Computed values

Crystal; Space group; System; Theory; Computed VBM–CBM gap [eV]; measured
Hg₂Cd₂SeS₂Te; Pm; +1% strain applied along the [010] axis; PBEsol+D3(BJ); 0.00; -
Zn₃MgTe₄; Pmm2; -; TM; 1.67; Zn3MgTe4 (alloy, F-43m): band gap 2.4 eV (UV-vis-NIR transmittance)
AlGa₅P₄Sb₂; Pmm2; +1.5% isotropic strain within the (001) plane; PBEsol; 0.32; -
LiCsSeO₄; F-43m; -; DSH; 9.18; -